Relaxed structures from a DFT study of Co on Zr's site in PbZrO3 (Pbam)

They can include metastable forms and reference structures, such as a clean host or a free molecule. Learned potentials proposed many of the starting structures, and made any amorphous part.

A periodic cell (CoO48Pb16Zr15, charge +3), relaxed in r2SCAN with forces of up to 0.23 eV/Å left:
80
Lattice="-5.9157 0 8.2202 5.9157 0 8.2202 0 11.8259 0" pbc="T T T"
O -0.213 9.018 1.788
O 0.283 2.978 2.003
O 0.158 0.113 2.537
O 0.313 5.956 2.552
Pb 1.863 7.286 3.717
Pb 0.815 1.786 3.992
O 1.65 3.897 3.993
O -1.418 1.901 4.074
Pb -1.594 4.675 4.134
O -1.68 7.649 4.095
O 1.385 9.501 4.122
Pb -1.198 10.344 4.211
O 0.241 0.149 5.464
O 2.686 6.105 5.496
O -2.971 5.888 5.907
O -0.05 5.923 5.941
O -2.752 11.693 5.998
O 3.062 11.771 6.014
Zr -1.577 1.544 6.17
Zr 4.387 1.517 6.197
O 0.194 2.833 6.199
Zr 1.424 4.496 6.2
Zr -1.421 7.414 6.192
Zr -4.349 10.411 6.172
Zr 1.586 10.355 6.151
O 3.198 3.217 6.306
O -3.228 8.658 6.261
O -0.3 9.164 6.338
O -2.866 3.02 6.492
O 2.85 8.825 6.577
Pb 4.696 10.29 8.12
O -1.171 1.136 8.182
O 1.761 4.774 8.168
O 4.164 6.958 8.182
O -1.797 7.106 8.222
Pb -4.241 7.343 8.217
Pb 1.747 7.456 8.228
Pb -1.244 10.378 8.24
O -4.63 10.579 8.239
O 1.142 10.723 8.16
O 4.754 1.243 8.252
Pb 1.203 1.558 8.27
Pb -4.666 1.774 8.335
Pb 4.227 4.417 8.36
Pb -1.916 4.455 8.355
O -4.267 4.723 8.394
O 0.131 2.839 10.04
O 3.01 2.966 9.97
O 2.801 8.702 9.998
O -0.141 8.982 9.993
O -2.922 3.048 10.102
O -3.26 8.55 10.108
Zr 4.269 1.444 10.241
Zr -1.332 7.409 10.231
Zr -1.555 1.46 10.285
Zr 1.435 4.452 10.316
O 0.007 5.912 10.35
Zr 4.449 7.432 10.256
Zr -4.386 10.344 10.262
Zr 1.507 10.362 10.275
O 3.012 11.75 10.344
Co -4.349 4.404 10.389
O 3.145 5.734 10.514
O -2.882 11.717 10.471
O 0.017 0.013 10.589
O -2.993 5.746 10.644
O -1.292 1.816 12.328
Pb -1.763 4.356 12.321
O -1.727 7.743 12.258
O 1.388 10.004 12.306
Pb 1.142 1.579 12.36
O 1.509 4.126 12.354
Pb -1.184 10.458 12.394
Pb 1.762 7.518 12.52
O 0.042 0.005 14.045
O -0.09 5.901 14.267
Zr -1.474 7.416 14.328
Zr 1.397 4.482 14.399
O -0.202 8.99 14.533
O 0.192 2.819 14.61

A periodic cell (CoO48Pb16Zr15, charge +3, atomic moments summing to 3.7 μB), relaxed in r2SCAN:
80
Lattice="-5.9157 0 8.2202 5.9157 0 8.2202 0 11.8259 0" pbc="T T T"
O 0.378 2.96 1.764
O -0.059 8.896 1.752
O -0.061 5.55 2.109
O 0 0.077 2.413
Pb 1.107 1.591 3.927
O 1.467 4.072 3.866
Pb -1.603 4.489 3.882
O -1.29 1.938 4.086
O -1.611 7.677 4.118
O 1.334 9.975 4.106
Pb 1.733 7.375 4.214
Pb -1.163 10.344 4.273
O 0.155 0.153 5.736
O 3.022 5.803 5.671
O -2.839 5.775 5.919
O 0.189 6.094 6.008
O -2.759 11.666 6.011
O 3.148 11.674 6.021
Zr -1.532 1.526 6.14
O 2.94 2.951 6.149
Zr 4.38 1.535 6.166
Zr 1.461 4.437 6.237
Zr -1.409 7.344 6.192
Zr -4.357 10.392 6.176
Zr 1.57 10.395 6.162
O 2.665 8.619 6.341
O -0.32 9.137 6.331
O 0.03 2.978 6.432
O -3.284 8.587 6.373
O -2.958 2.933 6.545
O -1.191 1.144 8.211
O 4.686 1.232 8.235
Pb -4.676 1.64 8.196
Pb 1.187 1.559 8.151
Pb -1.778 4.415 8.224
O 1.729 4.738 8.204
O -1.77 7.016 8.244
O 4.161 7.006 8.2
Pb 1.733 7.429 8.213
Pb -1.236 10.338 8.212
Pb 4.733 10.321 8.185
O -4.713 10.72 8.214
O 1.171 10.689 8.203
O -4.237 4.743 8.404
Pb -4.161 7.318 8.355
Pb 4.488 4.501 8.476
O 0.25 2.77 10.037
O -3.073 8.774 9.992
O 2.903 8.83 9.99
O -0.061 8.886 9.994
O -2.832 3.223 10.137
O 3.28 3.214 10.149
Zr -1.521 1.446 10.263
Zr 4.303 1.419 10.256
Co -4.44 4.429 10.251
Zr 1.412 4.48 10.28
Zr -1.387 7.442 10.293
Zr 4.417 7.475 10.276
Zr -4.374 10.354 10.288
Zr 1.501 10.353 10.292
O 2.842 0.104 10.422
O -0.183 5.761 10.427
O -3.044 0.117 10.486
O -3.256 5.836 10.578
O 2.964 5.925 10.566
O -0.074 11.798 10.636
Pb -1.944 4.378 12.12
Pb 1.157 1.51 12.248
O -1.266 1.936 12.306
O 1.532 4.112 12.344
O -1.661 7.676 12.305
O 1.387 9.967 12.329
Pb 1.764 7.435 12.548
Pb -1.215 10.39 12.517
O 0.076 0.056 13.996
Zr 1.447 4.431 14.326
O 0.153 6.043 14.303
Zr -1.415 7.341 14.366
O -0.288 9.077 14.539
O 0.092 2.91 14.713

A periodic cell (CoO48Pb16Zr15, charge +1, atomic moments summing to 1.9 μB), relaxed in r2SCAN with forces of up to 0.15 eV/Å left:
80
Lattice="-5.9157 0 8.2202 5.9157 0 8.2202 0 11.8259 0" pbc="T T T"
O 0.411 3.221 1.845
O -0.162 8.966 1.755
Zr -1.363 7.276 2.029
O 0.172 5.89 2.11
O 0.064 0.173 2.293
O 1.616 4.375 3.967
Pb 1.645 7.03 4.045
Pb 1.134 1.371 4.14
O -1.338 1.852 4.073
Pb -1.763 4.324 4.07
O -1.567 7.672 4.078
O 1.28 10.064 4.085
Pb -1.143 10.163 4.24
O -0.038 0 5.793
O -3.01 5.935 5.838
O 2.848 6.016 5.896
O -3.06 0.061 5.974
O 2.869 0.076 6.028
O 0.005 5.878 5.996
Zr -1.568 1.445 6.142
Zr 1.442 4.403 6.146
Zr 4.376 1.447 6.173
O 3.212 3.169 6.225
Zr -1.44 7.308 6.179
Zr -4.397 10.301 6.159
Zr 1.551 10.318 6.157
O 0.219 2.778 6.315
O -2.72 3.132 6.346
O -3.057 8.801 6.285
O -0.199 9.005 6.317
O 2.89 8.836 6.504
O -1.247 1.204 8.206
Pb 1.146 1.482 8.186
Pb 4.233 4.328 8.227
O 1.789 4.642 8.191
O -1.763 7.027 8.204
O 4.183 6.988 8.212
Pb 1.825 7.339 8.156
Pb -1.241 10.229 8.195
Pb 4.678 10.15 8.177
O 1.134 10.686 8.199
O -4.726 10.758 8.191
O 4.723 1.387 8.253
Pb -4.72 1.451 8.338
Pb -1.758 4.359 8.283
O -4.15 4.704 8.316
Pb -4.203 7.232 8.325
O 0.136 2.823 10.03
O 2.839 8.743 10.007
O -3.093 8.759 9.994
O -0.173 8.94 9.987
O 3.221 3.121 10.121
O -2.844 3.203 10.17
Co -4.353 4.472 10.241
Zr 1.508 10.265 10.248
Zr 4.259 1.338 10.299
Zr -1.543 1.42 10.288
Zr 1.426 4.402 10.271
O -0.017 5.854 10.349
Zr -1.407 7.36 10.264
Zr -4.386 10.304 10.255
O -3.004 0.019 10.414
O -3.093 5.86 10.436
O 2.849 11.823 10.392
O 2.963 5.911 10.586
O -0.103 11.781 10.612
O -1.345 1.855 12.324
O 1.615 4.09 12.336
Pb -1.824 4.28 12.254
Pb 1.848 7.304 12.317
O -1.609 7.602 12.293
O 1.263 9.975 12.3
Pb -1.171 10.345 12.316
Pb 1.138 1.433 12.42
O -0.1 11.767 13.974
O -0.027 5.823 14.306
Zr -1.416 7.309 14.325
Zr 1.443 4.394 14.389
O 0.284 2.7 14.556
O -0.158 8.942 14.649

A periodic cell (CoO48Pb16Zr15, charge -1, atomic moments summing to 3.9 μB), relaxed in r2SCAN with forces of up to 0.17 eV/Å left:
80
Lattice="-5.9157 0 8.2202 5.9157 0 8.2202 0 11.8259 0" pbc="T T T"
O -0.143 8.926 1.804
O 0.233 2.829 1.959
Co 1.256 4.595 2.098
Zr -1.476 7.407 2.078
O -0.008 5.86 2.198
O -0.016 11.784 2.41
Pb 1.177 1.742 3.913
O -1.322 1.806 4.129
O 1.564 4.139 4.086
Pb -1.812 4.456 4.092
Pb 1.801 7.345 4.099
O -1.639 7.712 4.134
O 1.327 9.948 4.133
Pb -1.13 10.444 4.182
O -2.937 5.854 5.845
O 2.96 5.882 5.841
O -0.006 11.775 5.866
O 0.032 5.948 6.046
O -2.888 11.764 6.007
O 3.059 11.737 6.087
Zr -1.506 1.481 6.187
Zr 4.392 1.474 6.194
Zr 1.413 4.454 6.165
Zr -1.423 7.365 6.196
Zr -4.352 10.374 6.204
Zr 1.55 10.38 6.168
O 0.177 2.82 6.41
O -2.823 3.022 6.444
O 3.087 3.031 6.425
O -3.208 8.654 6.375
O 2.741 8.694 6.419
O -0.189 8.981 6.438
O -1.156 1.115 8.246
O 4.747 1.205 8.248
Pb 1.228 1.566 8.208
Pb 4.152 4.385 8.241
O 1.775 4.75 8.238
O 4.135 7.016 8.237
O -1.786 7.081 8.239
Pb 1.724 7.456 8.205
Pb -1.169 10.299 8.218
Pb 4.752 10.324 8.236
O -4.694 10.591 8.239
O 1.197 10.66 8.245
Pb -4.648 1.808 8.34
O -4.257 4.556 8.295
Pb -4.186 7.416 8.327
Pb -1.91 4.389 8.407
O 2.807 8.731 10.029
O -0.152 8.954 10.038
O 0.214 2.789 10.065
O 3.153 3.088 10.066
O -3.154 8.704 10.08
O -2.747 3.012 10.166
Zr -1.488 1.4 10.308
Zr 4.38 1.461 10.281
Zr 1.413 4.449 10.302
Zr -1.422 7.389 10.292
Zr -4.375 10.365 10.308
Zr 1.546 10.351 10.307
O -0.065 5.85 10.415
O -2.929 11.784 10.439
O 2.968 11.819 10.436
O -3.013 5.861 10.531
O 2.965 5.88 10.659
O 0.028 11.775 10.693
Pb -1.954 4.392 12.135
O -1.659 7.683 12.339
Pb 1.163 1.494 12.401
O -1.296 1.785 12.362
O 1.632 4.065 12.354
O 1.358 9.943 12.354
Pb -1.133 10.352 12.441
Pb 1.795 7.413 12.469
O 0.03 11.8 14.031
O 0.064 5.974 14.293
Zr 1.416 4.453 14.413
Zr -1.443 7.349 14.402
O 0.179 2.812 14.6
O -0.239 9.024 14.589

A periodic cell (CoO48Pb16Zr15, charge -3, atomic moments summing to 2.1 μB), relaxed in r2SCAN with forces of up to 0.14 eV/Å left:
80
Lattice="-5.9157 0 8.2202 5.9157 0 8.2202 0 11.8259 0" pbc="T T T"
O -0.263 9.094 1.831
O 0.235 2.616 1.954
Zr -1.49 7.45 2.076
Co 0.761 4.47 2.185
O 0.225 6.345 2.164
O 0.011 11.796 2.51
Pb 1.194 1.588 3.94
Pb -1.49 4.386 3.855
Pb 1.736 7.312 3.922
O -1.304 1.857 4.143
O -1.638 7.672 4.13
O 1.309 9.94 4.137
O 1.538 4.118 4.158
Pb -1.14 10.373 4.188
O 0.015 11.813 5.825
O 2.963 5.897 5.897
O -2.978 5.919 5.981
O 3.049 11.746 6.048
O -2.904 11.791 5.999
O 0.039 5.939 6.062
Zr -1.508 1.488 6.182
Zr 4.392 1.493 6.186
Zr 1.431 4.446 6.192
Zr -1.431 7.332 6.218
O -3.133 8.735 6.219
Zr -4.343 10.359 6.217
Zr 1.557 10.369 6.154
O 3.067 3.004 6.422
O -0.171 8.998 6.395
O 0.141 2.845 6.495
O -2.863 2.977 6.524
O 2.81 8.756 6.476
Pb 1.744 7.406 8.142
O -1.149 1.056 8.239
O 4.696 1.126 8.24
Pb 1.226 1.583 8.207
O -4.306 4.595 8.245
O 4.168 7.026 8.23
O -1.668 7.271 8.249
Pb -1.197 10.225 8.165
Pb 4.702 10.299 8.156
O -4.701 10.629 8.234
O 1.173 10.661 8.23
Pb -4.586 1.818 8.292
Pb 4.175 4.449 8.288
O 1.818 4.739 8.257
Pb -1.992 4.375 8.428
Pb -4.263 7.058 8.553
O 0.214 2.822 10.005
O 2.72 8.698 10.009
O -2.694 2.965 10.105
O 3.175 3.05 10.122
O -0.229 9.099 10.073
O -3.212 8.673 10.206
Zr -1.473 1.357 10.289
Zr 4.386 1.398 10.265
Zr 1.441 4.45 10.328
Zr -1.356 7.393 10.296
Zr -4.395 10.33 10.281
Zr 1.529 10.346 10.29
O -2.89 5.955 10.449
O 0.085 5.965 10.379
O -2.931 11.766 10.444
O 3.011 11.735 10.476
O 3.112 5.79 10.566
O 0.101 0.029 10.708
Pb -2.085 4.325 12.021
O -1.293 1.797 12.345
O 1.521 4.081 12.341
O -1.555 7.704 12.346
O 1.318 9.943 12.342
Pb 1.17 1.483 12.401
Pb -1.128 10.295 12.439
Pb 1.812 7.468 12.571
O 0.04 11.818 14.013
O 0.067 5.973 14.313
Zr 1.438 4.455 14.358
Zr -1.444 7.325 14.37
O 0.155 2.815 14.637
O -0.222 9.038 14.561

A periodic cell (CoO48Pb16Zr15, charge -3, atomic moments summing to 2.1 μB), relaxed in r2SCAN with forces of up to 0.14 eV/Å left:
80
Lattice="-5.9157 0 8.2202 5.9157 0 8.2202 0 11.8259 0" pbc="T T T"
O -0.126 8.973 1.79
O 0.183 2.694 1.911
Co 1.441 4.468 2.001
Zr -1.446 7.42 2.06
O -0.064 5.991 2.392
O -0.039 11.759 2.391
Pb 1.196 1.746 3.809
Pb -1.525 4.575 3.916
Pb 1.545 7.055 3.967
O -1.309 1.78 4.099
O -1.618 7.79 4.116
O 1.321 9.985 4.103
Pb -1.111 10.442 4.108
O 1.598 4.164 4.163
O -2.879 5.851 5.7
O 2.973 5.942 5.816
O 0.027 5.923 5.943
O -0.014 11.753 5.864
O -2.911 11.783 5.982
O 3.048 11.773 6.026
Zr -1.497 1.461 6.132
Zr 1.574 10.365 6.115
Zr 4.414 1.483 6.151
Zr 1.456 4.428 6.194
Zr -1.44 7.377 6.174
Zr -4.339 10.344 6.203
O -3.165 8.677 6.311
O 0.177 2.83 6.425
O -2.815 2.993 6.419
O 3.129 3.056 6.432
O 2.84 8.772 6.474
O -0.123 8.941 6.453
O -4.094 4.731 8.116
O -1.153 1.112 8.214
O 4.724 1.144 8.201
Pb 1.243 1.519 8.172
Pb 4.244 4.399 8.235
O 1.842 4.795 8.228
O -1.778 7.034 8.195
O 4.194 7.008 8.225
Pb 1.76 7.465 8.164
Pb -1.155 10.28 8.16
Pb 4.742 10.306 8.208
O -4.696 10.682 8.212
O 1.21 10.714 8.208
Pb -4.643 1.752 8.298
Pb -1.827 4.338 8.272
Pb -4.198 7.112 8.464
O -0.118 8.988 9.929
O 0.252 2.77 10.002
O 3.185 3.106 10.022
O -3.04 8.801 10.037
O 2.793 8.754 9.975
O -2.693 3.043 10.079
Zr 4.382 1.448 10.24
Zr -1.481 1.405 10.261
Zr 1.436 4.444 10.28
Zr -1.388 7.409 10.288
Zr -4.344 10.332 10.267
Zr 1.539 10.348 10.269
O -2.984 0.037 10.416
O 2.929 0.002 10.436
O -0.017 5.87 10.35
O -2.974 6.048 10.554
O 2.973 5.896 10.668
O 0.019 11.792 10.664
Pb -1.967 4.374 12.046
Pb 1.201 1.467 12.32
O -1.281 1.837 12.321
O 1.541 4.025 12.289
O -1.408 7.738 12.319
O 1.321 9.958 12.323
Pb 1.791 7.404 12.445
Pb -1.12 10.304 12.447
O 0.046 0.011 13.986
Zr 1.47 4.445 14.309
O 0.118 6.004 14.284
Zr -1.426 7.354 14.346
O -0.23 9.079 14.58
O 0.168 2.857 14.655

A periodic cell (CoO48Pb16Zr15, charge -4, atomic moments summing to 1.2 μB), relaxed in r2SCAN with forces of up to 0.13 eV/Å left:
80
Lattice="-5.9157 0 8.2202 5.9157 0 8.2202 0 11.8259 0" pbc="T T T"
O 0.176 2.736 1.839
Co 0.287 4.629 1.91
O -0.319 9.137 1.874
O 0.376 6.477 1.953
Zr -1.464 7.398 2.045
O 0.043 0.009 2.363
Pb 1.399 1.899 3.661
Pb -1.534 4.387 3.817
Pb 1.73 7.126 3.796
Pb -1.122 10.418 4.014
O -1.299 1.783 4.11
O -1.566 7.654 4.104
O 1.288 9.979 4.108
O 1.586 4.172 4.195
O 2.973 5.877 5.865
O -3.073 6.011 5.892
O -2.963 0.019 6.019
O -0.106 11.668 5.992
O 3.047 11.706 6.015
Zr -1.513 1.514 6.132
O -0.012 5.895 6.067
Zr 1.551 10.341 6.116
Zr 4.349 1.461 6.17
Zr 1.385 4.436 6.218
Zr -1.426 7.346 6.179
Zr -4.317 10.34 6.173
O 2.977 2.916 6.323
O -2.983 8.839 6.293
O 0.12 2.824 6.483
O -2.961 2.92 6.492
O 2.847 8.757 6.484
O -0.053 8.861 6.489
Pb -1.169 10.36 7.981
Pb 1.702 7.428 8.137
O -1.181 1.087 8.23
O 4.652 1.131 8.224
Pb 1.204 1.579 8.171
Pb -4.639 1.709 8.2
Pb 4.295 4.49 8.168
O -4.27 4.744 8.221
O 4.152 6.984 8.231
O -1.785 7.097 8.231
Pb -4.27 7.229 8.229
Pb 4.723 10.315 8.165
O -4.676 10.574 8.222
O 1.252 10.679 8.223
O 1.809 4.733 8.252
Pb -2.092 4.432 8.686
O 0.142 2.842 9.972
O 2.757 8.694 10.014
O -0.189 9.089 10.031
O 3.102 3.048 10.189
O -3.234 8.611 10.165
Zr -1.442 1.347 10.275
Zr 4.367 1.42 10.262
O -2.824 2.827 10.253
Zr 1.406 4.436 10.295
O 0.116 6.03 10.324
Zr -1.37 7.438 10.25
Zr -4.365 10.332 10.267
Zr 1.533 10.336 10.258
O -2.839 11.672 10.426
O 3.059 11.705 10.469
O -2.725 5.859 10.608
O 0.149 0.043 10.693
O 2.947 5.912 10.695
Pb -1.983 4.364 12.223
O 1.326 4.115 12.33
Pb 1.795 7.324 12.35
O -1.498 7.73 12.327
O 1.337 9.956 12.331
Pb 1.171 1.487 12.443
O -1.251 1.737 12.353
Pb -1.099 10.302 12.422
O 0.042 11.811 14.049
Zr -1.453 7.349 14.34
Zr 1.474 4.44 14.352
O -0.009 5.911 14.372
O -0.174 8.998 14.582
O 0.112 2.829 14.691

A periodic cell (CoO48Pb16Zr15, charge -4, atomic moments summing to 1.2 μB), relaxed in r2SCAN with forces of up to 0.16 eV/Å left:
80
Lattice="-5.9157 0 8.2202 5.9157 0 8.2202 0 11.8259 0" pbc="T T T"
Co 0.309 4.586 1.788
O -0.289 9.126 1.845
O 0.212 2.7 1.863
O 0.312 6.426 2.055
O 0.011 0.002 2.378
Pb 1.431 1.922 3.654
Pb -1.503 4.371 3.744
Pb 1.7 7.074 3.822
O -1.341 1.811 4.105
O -1.589 7.706 4.104
O 1.273 10.006 4.111
Pb -1.114 10.439 4.053
O 1.581 4.229 4.179
O 2.954 5.925 5.861
O -3.043 5.989 5.869
O -2.955 0.017 6.043
O 0.009 5.927 6.045
O -0.106 11.698 5.967
O 3.063 11.702 6.023
Zr -1.513 1.529 6.129
Zr 1.551 10.352 6.12
Zr 4.341 1.477 6.155
Zr 1.391 4.436 6.216
Zr -1.429 7.346 6.167
Zr -4.324 10.345 6.173
O 2.925 2.884 6.262
O -3.032 8.808 6.329
O -2.956 2.942 6.494
O 0.097 2.851 6.477
O 2.844 8.778 6.479
O -0.079 8.894 6.48
Pb -1.179 10.356 8.001
Pb -4.676 1.625 8.149
Pb 1.706 7.416 8.109
O -1.179 1.109 8.231
O 4.67 1.147 8.214
Pb 1.205 1.582 8.157
Pb 4.359 4.518 8.177
O -4.241 4.797 8.223
O 4.159 7.02 8.223
O -1.781 7.093 8.226
Pb 4.702 10.319 8.156
O -4.689 10.625 8.222
O 1.226 10.716 8.216
O 1.758 4.752 8.25
Pb -4.251 7.257 8.264
Pb -2.071 4.446 8.665
O 0.175 2.825 10.004
O 2.754 8.722 9.98
O -0.194 9.101 10.006
O -3.211 8.648 10.146
O 3.121 3.068 10.18
Zr -1.446 1.354 10.268
Zr 4.368 1.414 10.259
O -2.785 2.88 10.292
Zr 1.416 4.443 10.287
O 0.116 6.032 10.345
Zr -1.364 7.445 10.258
Zr 4.438 7.443 10.261
Zr -4.376 10.333 10.272
Zr 1.525 10.339 10.254
O -2.881 11.723 10.42
O 3.013 11.747 10.443
O -2.735 5.888 10.601
O 0.119 0.035 10.701
O 2.97 5.918 10.688
Pb -1.986 4.365 12.19
O 1.383 4.126 12.334
O -1.457 7.753 12.325
O 1.335 9.967 12.33
Pb 1.17 1.494 12.399
O -1.239 1.753 12.351
Pb 1.792 7.3 12.373
Pb -1.1 10.301 12.438
O 0.055 0.014 14.058
Zr -1.452 7.354 14.335
Zr 1.479 4.441 14.355
O 0.026 5.952 14.359
O -0.194 9.037 14.583
O 0.106 2.854 14.697

A periodic cell (CoO48Pb16Zr15, charge -4, atomic moments summing to 2.7 μB), relaxed in r2SCAN with forces of up to 0.14 eV/Å left:
80
Lattice="-5.9157 0 8.2202 5.9157 0 8.2202 0 11.8259 0" pbc="T T T"
O -0.316 9.159 1.821
O 0.217 2.653 1.858
Co 0.965 4.575 2.068
O 0.376 6.544 2.07
Zr -1.474 7.445 2.056
O 0.001 11.814 2.446
Pb -1.401 4.41 3.713
Pb 1.287 1.763 3.788
Pb 1.69 7.272 3.875
O -1.278 1.819 4.117
O 1.431 4.173 4.121
O -1.55 7.674 4.11
O 1.268 9.964 4.118
Pb -1.162 10.412 4.079
O 2.95 5.89 5.828
O -3.027 5.954 5.866
O -0.109 11.691 5.934
O -2.993 0.045 5.992
O 3.036 11.716 6.011
Zr -1.516 1.516 6.146
O 0.024 5.92 6.111
Zr 1.543 10.351 6.132
Zr 4.344 1.492 6.159
O 2.953 2.913 6.163
Zr 1.438 4.439 6.221
Zr -1.431 7.327 6.184
Zr -4.335 10.332 6.167
O -3.008 8.83 6.268
O 0.125 2.823 6.491
O -2.903 2.981 6.549
O 2.841 8.763 6.501
O -0.075 8.882 6.504
Pb 1.726 7.412 8.137
Pb -1.172 10.306 8.054
Pb 4.659 10.284 8.118
O -1.185 1.094 8.226
O 4.658 1.131 8.212
Pb -4.644 1.622 8.206
Pb 1.194 1.599 8.188
O -4.326 4.765 8.218
O 4.213 6.986 8.223
O -1.796 7.113 8.229
O -4.689 10.629 8.21
O 1.209 10.709 8.214
O 1.796 4.661 8.251
Pb -4.303 7.222 8.344
Pb -2.026 4.404 8.514
Pb 4.533 4.483 8.547
O 2.79 8.762 9.921
O 0.157 2.82 9.982
O -0.173 9.014 9.982
O -2.801 2.937 10.194
O 3.15 3.064 10.208
O -3.219 8.67 10.174
Zr -1.489 1.37 10.273
Zr 4.367 1.396 10.253
Zr 1.411 4.443 10.289
Zr -1.408 7.397 10.263
Zr -4.412 10.341 10.258
Zr 1.515 10.332 10.259
O 0.009 5.93 10.35
O -2.95 11.766 10.422
O 3.003 11.736 10.475
O -2.877 5.882 10.554
O 2.88 5.985 10.665
O 0.057 11.819 10.661
Pb -2.043 4.353 12.137
O -1.26 1.753 12.326
O 1.397 4.089 12.327
O -1.512 7.714 12.323
O 1.312 9.953 12.316
Pb 1.149 1.47 12.422
Pb 1.764 7.278 12.435
Pb -1.12 10.31 12.427
O 0.003 11.785 14.007
O 0.061 5.957 14.249
Zr 1.457 4.42 14.336
Zr -1.451 7.298 14.343
O 0.186 2.748 14.612
O -0.195 8.999 14.575

A periodic cell (CoO48Pb16Zr15, charge -5), relaxed in r2SCAN with forces of up to 0.16 eV/Å left:
80
Lattice="-5.9157 0 8.2202 5.9157 0 8.2202 0 11.8259 0" pbc="T T T"
O -0.134 8.971 1.835
Zr -1.463 7.471 2.039
O -0.019 2.94 2.243
O -0.137 5.917 2.292
O -0.055 11.805 2.282
Pb 1.448 2.046 3.697
Pb -1.416 4.422 3.685
Pb 1.517 6.731 3.741
O -1.52 1.633 4.125
O -1.658 7.808 4.11
O 1.243 10.064 4.114
Pb -1.152 10.567 4.086
O 1.631 4.348 4.184
O -3.045 5.997 5.772
O -0.053 5.879 5.927
O 2.859 6.016 5.941
O -2.965 0.002 6.028
O -0.176 11.651 5.98
Zr -1.539 1.541 6.137
Zr 4.34 1.47 6.149
Zr -1.442 7.337 6.134
Zr 1.531 10.355 6.112
O 2.919 11.821 6.055
O 3.023 3.013 6.21
Zr -4.474 4.482 6.233
Zr -4.344 10.396 6.153
O 0.151 2.792 6.3
Zr 1.394 4.443 6.259
O -3.053 8.798 6.391
O -2.934 2.992 6.524
O -0.053 8.861 6.514
O 2.891 8.863 6.515
Pb -1.16 10.331 8.04
Pb -4.62 1.863 8.118
Pb 4.453 4.499 8.113
O -4.056 5.21 8.148
Pb 1.739 7.461 8.117
Pb 4.811 10.325 8.095
O -1.135 1.177 8.225
O 4.618 1.353 8.204
Pb 1.236 1.528 8.153
O -1.726 7.069 8.21
O 4.221 7.072 8.233
Pb -4.216 7.617 8.197
O -4.626 10.452 8.229
O 1.208 10.788 8.205
O 1.486 4.686 8.265
Pb -1.972 4.589 8.675
Co -5.144 4.111 9.175
O -0.07 8.983 9.886
O 2.776 8.762 9.97
O -3.074 8.766 10.094
Zr 4.349 1.466 10.246
O 0.249 2.729 10.173
O 3.144 3.155 10.165
O 2.891 0.042 10.344
Zr -1.458 1.37 10.257
Zr 1.432 4.465 10.307
Zr -1.371 7.483 10.294
Zr -4.369 10.373 10.295
Zr 1.526 10.366 10.257
O -2.767 2.93 10.389
O 0.052 5.968 10.431
O -2.941 11.796 10.444
O -2.717 5.883 10.588
O -0.051 11.699 10.625
O 2.931 5.939 10.655
Pb -1.914 4.364 12.205
O -1.278 1.612 12.335
Pb 1.782 7.304 12.341
O -1.402 7.794 12.328
O 1.312 9.994 12.327
Pb 1.183 1.738 12.367
O 1.49 4.114 12.367
Pb -1.145 10.411 12.376
O -0.143 11.636 14.2
O -0.105 5.84 14.282
Zr -1.471 7.38 14.325
O 0.183 2.712 14.363
O -0.107 8.902 14.662

A periodic cell (CoO48Pb16Zr15, charge -5), relaxed in r2SCAN with forces of up to 0.13 eV/Å left:
80
Lattice="-5.9157 0 8.2202 5.9157 0 8.2202 0 11.8259 0" pbc="T T T"
Co 0.743 5.292 1.424
O -0.088 8.817 1.741
O 0.047 2.691 1.956
Zr -1.388 7.277 2.055
O -0.07 11.602 2.209
O 0.003 6.039 2.934
Pb 1.388 1.908 3.652
Pb 1.712 7.267 4.044
O -1.345 1.491 4.119
Pb -1.301 4.578 4.132
O -1.702 7.725 4.108
O 1.285 10.006 4.105
Pb -1.187 10.554 4.112
O 1.579 4.045 4.23
O -2.921 5.805 5.794
O 2.935 5.867 5.786
O -0.034 5.848 5.882
O -0.096 11.625 6.046
O 3.108 11.645 5.994
O -2.947 11.772 6.008
Zr 1.585 10.334 6.123
Zr -1.519 1.49 6.17
Zr 4.355 1.477 6.199
Zr -1.46 7.371 6.186
O -2.984 8.812 6.239
Zr -4.336 10.318 6.217
O -2.964 2.894 6.307
Zr 1.449 4.415 6.265
O 2.797 8.685 6.337
O 2.863 2.798 6.373
O -0.052 8.825 6.435
O 0.05 2.857 6.478
Pb -1.142 10.34 8.006
O -1.262 1.05 8.231
O 4.607 1.073 8.223
Pb 1.257 1.643 8.215
O -4.275 4.372 8.209
Pb 4.624 4.658 8.25
O -1.698 7.028 8.211
O 4.046 7.055 8.199
Pb 1.676 7.425 8.191
O -4.641 10.562 8.231
O 1.3 10.554 8.215
Pb -4.591 1.94 8.327
O 1.645 4.794 8.258
Pb -4.476 7.393 8.416
Pb 4.782 10.431 8.372
Pb -1.995 4.471 8.643
O 0.046 2.893 9.916
O -0.179 9.024 10.006
O 2.857 2.8 10.084
O 2.707 8.547 10.138
O -3.178 8.606 10.172
Zr -1.418 1.351 10.286
Zr 4.317 1.445 10.268
O -2.857 2.787 10.266
Zr 1.453 4.422 10.295
Zr -1.383 7.402 10.254
Zr -4.32 10.335 10.299
Zr 1.531 10.304 10.268
O 0.141 6.017 10.364
O 3.095 11.572 10.408
O -2.818 11.656 10.443
O -2.778 5.784 10.517
O 0.171 0.02 10.643
O 3.11 5.686 10.661
Pb -2.031 4.372 12.154
O 1.295 4.035 12.322
Pb 1.865 7.485 12.262
O -1.476 7.635 12.323
O 1.34 9.924 12.335
O -1.253 1.704 12.359
Pb 1.199 1.488 12.521
Pb -1.119 10.318 12.502
O 0.043 11.778 14.042
Zr 1.475 4.448 14.284
Zr -1.448 7.37 14.348
O -0.021 5.87 14.494
O -0.202 8.995 14.528
O 0.105 2.798 14.642
